* KRhF₆(112̄0) surface [R3̄, No. 148], 7.5 Å film: HSE12s net magnetization 0.25 μB/atom
* V₁₂RuGe₃ [Pmmm, No. 47], neutral vanadium antisite on the germanium site (site 1 of 2), 32-atom cell: r2SCAN average outward relaxation of the first-neighbor shell around the defect -0.014 Å, greatest distance moved by any host atom 0.030 Å
* ZrTa2Fe3 [P4/mmm], (110) surface, 8.6 Å film: PBEsol+DMFT maximum long-time d-shell magnetic moment in the paramagnetic phase 0.578 Bohr magnetons, maximum instantaneous local moment of a d shell 1.879 Bohr magnetons, quasiparticle mass enhancement factor m*/mb 1.631
* Mg₅Y [R32, No. 155], neutral yttrium vacancy, 24-atom cell: LDA average DOS within approximately ±0.4 eV of the Fermi level 0.572 states/eV per atom
* WPd6Zn [P4/mmm], Au substituting for Pd (next to 8 Pd, 2 W and 2 Zn), 1 in 24: HSE06 average DOS within approximately ±0.4 eV of the Fermi level 0.332 states/eV per atom
* VCo₂NiSi₅ [Imm2, No. 44]: v2-sregTM average DOS within approximately ±0.2 eV of the Fermi level 0.273 states/eV per atom
* ZrTaIr₂ [P4/mmm, No. 123], cobalt atom occupying an iridium lattice site, 1 in 16: r2SCAN cell parameter a 2.990 Å, lattice parameter c 7.485 Å, average distance from the dopant site to its 12 nearest neighbors 2.876 Å, relative change in volume per atom -0.468 %
* RhZn2Ga [P63/mmc]: PBEsol average DOS within approximately ±0.2 eV of the Fermi level 0.455 states/eV per atom
* ferrous pyrophosphate(0 1 0) surface [C2/m, No. 12], 8.0 Å film: r2SCAN+rVV10 net magnetization 0.73 μB/atom
* Ca₂Pd₃ [Cmce, No. 64]: r2SCAN cell parameter a 5.450 Å, b-axis length 9.521 Å, lattice parameter c 8.136 Å, theoretical density 6.284 g/cm^3, mean nearest-neighbor separation 2.765 Å, minimum interatomic distance 2.640 Å
* Cu₆InO₈Cl [Fm3̄m, No. 225]: PBEsol+DMFT maximum long-time d-shell magnetic moment in the paramagnetic phase 0.429 Bohr magnetons, maximum instantaneous local moment of a d shell 0.895 Bohr magnetons
* YCoGa(101̄0) surface [P6̄2m, No. 189], 17.9 Å film: SOGGA (remark: doubtful: it includes the strain energy of another functional's geometry) specific surface energy 1.74 J/m^2
* AgInHfS₃(1 1 0) surface [Cmcm, No. 63], 7.0 Å film: BLYP calculated band gap Eg 1.02 eV
* Cs₂KIrF₆(1 1 0) surface [Fm3̄m, No. 225], 12.8 Å film: optPBE-vdW ionization potential 3.88 eV
* Ga₂AlP₃ [Cm, No. 8], neutral phosphorus vacancy (site 4 of 6), 36-atom cell, from the pure elements: r2SCAN formation energy E_f 4.28 eV
* magnesium telluride [R3m, No. 160], sulfur atom occupying a tellurium lattice site (site 3 of 3), 1 in 12: r2SCAN calculated maximum bandgap in the neighbourhood of the Fermi energy 2.851 eV, calculated HOMO-LUMO energy gap ΔEHL 2.851 eV [experiment: undoped MgTe (F-43m): band gap 3.6 eV]